- PrCuS2 in P21/c: HSE (remark: 4f levels left out) theoretical band gap 2.04 eV
- Sc$_3$HfN$_4$ in No. 65: r²SCAN net magnetization 0.00 μB per atom
- tetragonal Lu$_2$Ge$_2$O$_7$: B3LYP atomic volume 13.0 Å^3/atom [expt.: volume 12.43 Å³/atom (diffraction)]
- NiCr$_3$Ru$_4$(BO$_3$)$_8$ in No. 2: r²SCAN shear modulus G 110 GPa, E 282 GPa
- Cu$_2$Mg$_{10}$Zn$_{13}$Te$_{24}$ in No. 6: r²SCAN atomic volume 29.8 Å^3/atom
- La5ThAlGe5 in P21/m: GGA-PBEsol atomic volume 26.0 Å^3/atom
- Rb$_2$AgVSe$_4$ in No. 70, (011) face: r2SCAN+rVV10 (remark: perhaps lowered by a distortion) surface formation energy 0.06 J m⁻²
- Sc$_5$Hf$_6$N$_{12}$ in No. 63: r²SCAN net magnetization 0.00 μB per atom
- Na2MgSiTe4 in I-4: r2SCAN+rVV10 atomic volume 33.3 Å^3/atom
- FeCo2Ni in F-43m: r²SCAN net magnetization 1.85 μB per atom
- Tl$_4$HfS$_4$ in No. 14: r2SCAN+rVV10 atomic volume 28.7 Å^3/atom [expt.: Tl4HfS4 (P-1): volume 26.25 Å³/atom (296 K, diffraction)]
- Ag$_2$SiS$_3$ in No. 14, (100) face: r²SCAN (remark: perhaps lowered by a distortion) surface formation energy 0.30 J m⁻²
- PdHfTi$_2$S$_6$ in No. 8, (010) face: r²SCAN surface formation energy 0.50 J m⁻²
- Sb$_2$Te$_2$S in No. 166: HSE06+D3 enthalpy of formation -0.18 eV per atom
- La$_7$Pt$_{20}$B$_8$ in No. 139: r²SCAN compression modulus 159 GPa
- Sc$_2$Ge$_2$O$_7$ in No. 15, (110) face: r²SCAN E$_{vac}$ − E$_{VBM}$ 7.69 eV
- LaY$_3$N$_4$ in No. 31: r²SCAN compression modulus 121 GPa
- InCrNbO$_7$ in No. 143: r2SCAN+rVV10 density ρ 4.62 g/cm³, decomposition energy ΔE$_d$ (compound minus competing phases) 88 meV/atom, E$_{coh}$ 5.44 eV per atom
- ThMnNi4 in F-43m, (100) surface: r²SCAN (remark: on (100), next to Mn, Ni and Th) DFT-r2SCAN reaction barrier for N$_2$ dissociation starting from the free molecule and clean surface 0.82 eV, r2SCAN E$_{act}$ for N$_2$_ads dissociation 1.61 eV, r2SCAN transition-state energy for N$_2$ dissociation 0.82 eV, E$_{FS}$(N$_2$ dissociation, adjacent fragments, r²SCAN) -0.93 eV
- TiSnO$_3$ in No. 86: r2SCAN+U density ρ 4.85 g/cm³, decomposition energy ΔE$_d$ (compound minus competing phases) 50 meV/atom
- LiBa$_2$Th$_2$ONF$_8$ in No. 119: HSE theoretical E$_g$^dir 5.08 eV
- Li$_4$SrO in No. 129: r²SCAN density ρ 1.86 g/cm³, decomposition energy ΔE$_d$ (compound minus competing phases) 29 meV/atom, E$_{coh}$ 2.79 eV per atom, DOS at the Fermi level 0.31 per eV per atom
- ThSb in Fm-3m: r2SCAN+rVV10 density ρ 9.18 g/cm³, E$_{coh}$ 5.66 eV per atom, DOS at the Fermi level 0.73 per eV per atom
- LaSc(BO3)2 in P-1: r²SCAN (remark: without LO-TO splitting) highest optical phonon frequency at Γ 1359 cm⁻¹